First-principles data

When ordered In0.4Ga0.4Al0.2As0.4Sb0.6 [Cm, monoclinic] is calculated with GAM, the volume is 31.0 Å³/atom.
We ran r2SCAN on ordered Si0.75Ge0.25SSe [P1, triclinic] and found that its volume is 24.9 Å³/atom.
When blue gold (AuIn2) ((110) biaxial strain, ε = +1%) is calculated with MACE-MPA-0 (machine-learned potential), the volume is 25.2 Å³/atom. When unstrained AuIn2 (Fm-3m) is measured, the volume is 22.91 Å³/atom (diffraction).
When FeRh2Sb [I4/mmm, tetragonal] is calculated with HSE12s, the volume is 15.0 Å³/atom.
When AuCa2Co3 [R-3m, rhombohedral] is calculated with vdW-DF-C09, the volume is 16.2 Å³/atom.
We ran mBEEF on ordered AgSbSe0.5S2.5 [Cm, monoclinic] and found that its volume is 23.2 Å³/atom.
When BGaP2 [P-4m2, tetragonal] (uniaxially strained by -1% along [001]) is calculated with r2SCAN, the volume is 15.6 Å³/atom.
We ran PBEsol on Ca3V2O8 [C2/m] and found that its volume is 12.8 Å³/atom.
We ran PBEsol on I6In2LaRb [R3, rhombohedral] and found that its volume is 47.1 Å³/atom.
When AuSr2 [Pnnm, orthorhombic] is calculated with OFR2, the volume is 40.2 Å³/atom.
When ordered In0.4Ga0.6Sb0.6As0.4 [R3m, rhombohedral] is calculated with MACE-MPA-0 (machine-learned potential), the volume is 29.9 Å³/atom.
We ran rVV10 on TaS2 [R-3m] (-0.8% biaxial strain in the (0001) plane) and found that its volume is 20.1 Å³/atom. In the lab, unstrained TaS2 (Fmm2) shows a volume of 35.06 Å³/atom (diffraction).
When Ga2AlPSb2 [P3m1] (-0.75% uniaxial strain along [1-100]) is calculated with PBEsol, the volume is 25.8 Å³/atom.
When ordered Zn0.5Cd0.5Ga2O4 [C2/m, monoclinic] is calculated with MACE-MPA-0 (machine-learned potential), the volume is 11.3 Å³/atom.
We ran rVV10 on S3SiTl [P-31m, trigonal] ((0001) biaxial strain, ε = +1%) and found that its volume is 23.8 Å³/atom.
We ran PBEsol on GaHfPt6 [P4/mmm, tetragonal] and found that its volume is 15.3 Å³/atom.
We ran PBEsol on YAg2In [Fm-3m] and found that its volume is 20.4 Å³/atom. In the lab, it shows a volume of 20.66 Å³/atom (diffraction).
We ran rMS-RPBEl on AuCuHf2 [P4/mmm, tetragonal] and found that its volume is 17.8 Å³/atom.
We ran PBEsol on ordered CdSnS1.5Se0.5 [Cm, monoclinic] and found that its volume is 22.3 Å³/atom.
We ran HSE06 on ordered Ca0.5Sr0.5F [C2/m, monoclinic] and found that its volume is 22.8 Å³/atom.
We ran PET-OMAD-S (machine-learned potential) on In5Ni6Sn [R32, rhombohedral] and found that its volume is 17.0 Å³/atom.
When Hf2InMo [P4/mmm, tetragonal] (under 4 GPa) is calculated with PBEsol, the volume is 18.9 Å³/atom.
When trivanadium silicide (V3Si) [P4/mmm, tetragonal] is calculated with BEEF-vdW, the volume is 13.2 Å³/atom. Experimentally, V3Si (Pm-3n) has a volume of 13.15 Å³/atom (diffraction).
When ordered KCaI2.5Br0.5 [P1, triclinic] is calculated with r2SCAN+rVV10, the volume is 42.3 Å³/atom.
We ran PBEsol on La3Zn3SiGe2 [R32] and found that its volume is 22.2 Å³/atom.
We ran HSE12s on Ni2Si2V [I4/mmm, tetragonal] (remark: doubtful) and found that its volume is 12.5 Å³/atom.
When hexagonal lanthanum(III) oxide (uniaxially strained by -0.75% along [1-100]) is calculated with WC, the volume is 16.1 Å³/atom. As measured, unstrained La2O3 (Ia-3) has a volume of 18.62 Å³/atom (diffraction).
When In2SSe2 [R-3m, rhombohedral] is calculated with optB86b-vdW, the volume is 24.5 Å³/atom.
When HfNbTe6Zr [P3m1, trigonal] ((0001) biaxial strain, ε = -1.6%) is calculated with rVV10, the volume is 29.5 Å³/atom.
We ran r2SCAN on Cr3FeMo2 [R-3m, rhombohedral] (uniaxially strained by +3% along [11-20]) and found that its volume is 12.7 Å³/atom.
We ran r2SCAN+SOC on AgCdSn [I4mm] and found that its volume is 21.9 Å³/atom.
We ran PBEsol on Ca2Ga3Ge [Cm, monoclinic] and found that its volume is 20.7 Å³/atom.